Simulation summary

Calculations on Al$_3$Au$_6$Nb$_2$Ta (Cmmm) with DFT (r2SCAN) (remark: without LO-TO splitting) yield a maximum zone-center phonon frequency (no LO-TO splitting) of 272 cm⁻¹. As measured, MgMoO4 (C2/m) has a formation enthalpy of -335.5 kcal/mol (298 K). With SCAN, we obtain for wolframite-type magnesium molybdate (remark: doubtful: it includes the strain energy of another functional's geometry) a formation enthalpy of -2.56 eV atom⁻¹. Calculations on BaHKO (P4/nmm) with DFT (r2SCAN) yield a volume per atom of 22.1 Å³ per atom. With hybrid DFT (HSE06), we obtain for ordered Al$_{0.25}$Ga$_{0.75}$O (P1) a computed bandgap of 3.18 eV. Calculations on ordered Sn$_{0.5}$SiGe$_{1.5}$N$_4$ (Pm) with DFT (r2SCAN) yield a static dielectric constant ε$_0$ of 9.9. With mBEEF, we obtain for CsRbS (R$\bar{3}$m) a volume per atom of 43.3 Å³ per atom. With SG4, we obtain for BiCsRb$_2$ (Fm$\bar{3}$m) a formation enthalpy of -0.31 eV atom⁻¹. Calculations on PbNbNO2 (I4cm) with DFT (r2SCAN) yield an a of 5.524 Å, a unit cell dimension c of 9.221 Å, a crystal density of 8.170 g/cm3, an average nearest-neighbour interatomic distance of 2.029 Å and an average bond length from Pb to its 10 closest atoms of 2.846 Å. Calculations on ordered Hf$_{0.25}$Ti$_{0.75}$N (I4/mmm) with r2SCAN+D3(BJ) yield a volume per atom of 10.0 Å³ per atom. With DFT-PBEsol, we obtain for FeCoNi2 (P4/mmm) (+1% biaxial strain in the (001) plane) an average DOS within approximately ±0.2 eV of the Fermi level of 0.787 states/eV per atom, an average Fermi velocity of 3.213 10⁵ m/s, a spin polarization near the Fermi level of -58.22 %, a maximum spin magnetic moment on a single atom of 2.737 Bohr magnetons, a strain energy per atom of 2.366 meV/atom and a direction-averaged in-plane stress σ$_{ip}$ (positive for tension) of 3.110 GPa. Calculations on 2H-silver aluminum oxide with HSE06+BSE yield a BSE refractive index at 589 nm of 2.483. Calculations on RuPtGa2 (P4/mmm) with hybrid DFT (HSE06) (remark: without LO-TO splitting) yield a maximum zone-center phonon frequency (no LO-TO splitting) of 235 cm⁻¹. With sX-LDA, we obtain for ordered ZnS$_{0.25}$Te$_{0.75}$ (Cm) a computed E$_g$ (direct) of 1.503 eV. With DFT (r2SCAN), we obtain for AgGaHg$_2$Te$_4$ (I$\bar{4}$2m) (biaxially strained by -2.4% in the (001) plane) an a of 6.308 Å, a unit cell dimension c of 13.06 Å, a crystal density of 6.958 g/cm3, an average nearest-neighbour interatomic distance of 2.702 Å, a smallest first-neighbour distance of tellurium of 2.638 Å and a largest Te–ligand distance in the first coordination shell of 2.828 Å. With r2SCANh+SOC, we obtain for AlCuHg$_2$Te$_4$ (I$\bar{4}$2m) a computed E$_g$ (direct) of 0.791 eV. As measured, BeTe (F-43m) has a highest zone-centre phonon of 461 cm⁻¹ (film, Raman scattering). Calculations on BeTe (F-43m) (+1.5% shear strain between [110] and [001]) with DFT (r2SCAN) (remark: without LO-TO splitting) yield a maximum zone-center phonon frequency (no LO-TO splitting) of 461 cm⁻¹.